With rVV10, we obtain for C8H6N2O2S4 (space group P-1, no. 2) (pressurized to 2 GPa) a cell volume per atom of 11.1 Å³/atom. When C8H6N2O2S4 (P-1) at ambient pressure is measured, the volume is 12.81 Å³/atom (298 K, diffraction). With rev-vdW-DF2, we obtain for MoTaS2Se2 (space group P-6m2, no. 187) (+0.8% isotropic strain within the (0001) plane) a cell volume per atom of 20.1 Å³/atom. Calculations on In6Al2O (space group Fm-3m, no. 225) with PBEsol yield a cell volume per atom of 22.2 Å³/atom. With MACE-MPA-0 (machine-learned potential), we obtain for MgZrCuRh (space group P-42m) a cell volume per atom of 16.7 Å³/atom. With PBEsol, we obtain for Cd4Zn4Se7Te (space group Pmm2, no. 25) a cell volume per atom of 25.9 Å³/atom. With HSE06+D3(BJ), we obtain for AuAlF5 (space group P4/n, no. 85) a cell volume per atom of 14.8 Å³/atom. With PBEsol, we obtain for AgPtCuAl5 (space group P4mm, no. 99) (uniaxially strained by +0.75% along [001]) a cell volume per atom of 15.0 Å³/atom. Calculations on Bi4Te4SeS (space group P2/m, no. 10) (uniaxially strained by -1.5% along [010]) with rev-vdW-DF2 yield a cell volume per atom of 32.1 Å³/atom. Calculations on Nb2CrN3 (space group I4/mmm) with PET-OMat-S (machine-learned potential) yield a cell volume per atom of 10.5 Å³/atom. With PBEsol, we obtain for Cr3WTi2C6 (space group C2/m) a cell volume per atom of 9.1 Å³/atom. With HSE06, we obtain for InGa4AlP6 (space group Pmm2, no. 25) (uniaxially strained by +1% along [001]) a cell volume per atom of 21.3 Å³/atom. Calculations on Ni3Co3Ga2 (space group Pmmm) (+1.2% biaxial strain in the (001) plane) with CHGNet 0.3.0 (machine-learned potential) yield a cell volume per atom of 11.5 Å³/atom. With r2SCAN, we obtain for CuAgAl2S3Te (space group P1, no. 1) (ordering with P1 symmetry, 50% of pairs unlike) a cell volume per atom of 22.1 Å³/atom. Calculations on AgNi2AsO6 (space group R3, no. 146) (magnetic ordering: ferromagnetic) with PBEsol yield a cell volume per atom of 10.1 Å³/atom. Calculations on double perovskite LiLa2NbO6 with PBEsol yield a cell volume per atom of 12.6 Å³/atom. With HSE06, we obtain for B1 thallium monochloride (+2% isotropic strain within the (110) plane) a cell volume per atom of 35.2 Å³/atom. Experiment gives unstrained TlCl (Pm-3m) a volume of 29.68 Å³/atom (diffraction). Calculations on dititanium trisulfide (space group R-3, no. 148) (uniaxially strained by +1.5% along [11-20]) with HSE06 yield a cell volume per atom of 17.5 Å³/atom. With HSE06+D3(BJ), we obtain for arsenic(II) sulfide (space group C2/m, no. 12) a cell volume per atom of 22.5 Å³/atom. Experiment gives AsS (P21/c) a volume of 24.99 Å³/atom (293 K, diffraction). Calculations on BiVF6 (space group R-3) with WC (remark: doubtful: it relaxed to a cell whose proportions differ from the given one's by over 8%) yield a cell volume per atom of 14.8 Å³/atom. Calculations on MnAgCuAl (space group F-43m, no. 216) (-1% isotropic strain within the (001) plane) with r2SCAN yield a cell volume per atom of 14.7 Å³/atom. Calculations on Au3Sn (space group Pmmn, no. 59) with MACE-MPA-0 (machine-learned potential) yield a cell volume per atom of 19.7 Å³/atom. Calculations on C3H5N3O8 (space group Cmc21) (at 8 GPa) with vdW-DF3-opt2 yield a cell volume per atom of 8.0 Å³/atom. In experiments on C3H5N3O8 (Cmc21) at ambient pressure, the volume is 10.48 Å³/atom (293 K, diffraction). Calculations on anti-ReO3-type trisodium nitride with M06-SX yield a cell volume per atom of 26.4 Å³/atom. As measured, it has a volume of 26.37 Å³/atom (293 K, diffraction). With r2SCAN, we obtain for Au9Li (space group Pmmm, no. 47) a cell volume per atom of 17.2 Å³/atom. Calculations on KAg3HfTe4 (space group P-43m, no. 215) with M06-SX yield a cell volume per atom of 35.5 Å³/atom. Calculations on ordered Mg0.25Zn0.75S (space group P-43m, no. 215) with HISS yield a cell volume per atom of 20.3 Å³/atom. With PBEsol, we obtain for ScPdSn (space group P-62m, no. 189) (uniaxially strained by -1% along [0001]) a cell volume per atom of 18.9 Å³/atom. Calculations on Mn4ZnGaN2 (space group P-6m2, no. 187) with PET-OMat-S (machine-learned potential) yield a cell volume per atom of 11.0 Å³/atom. Calculations on Sb4As2TeS3 (space group Cm, no. 8) (uniaxially strained by +1.6% along [010]) with HSE06+D3 yield a cell volume per atom of 25.8 Å³/atom. With PET-OMAD-S (machine-learned potential), we obtain for ordered Hg0.5Zn0.5S (space group R3m, no. 160) a cell volume per atom of 22.1 Å³/atom. Calculations on W8Re (space group I4/mmm, no. 139) with r2SCAN yield a cell volume per atom of 15.8 Å³/atom. With MACE-MPA-0 (machine-learned potential), we obtain for SrGe3Te4 (space group Pm, no. 6) a cell volume per atom of 30.7 Å³/atom.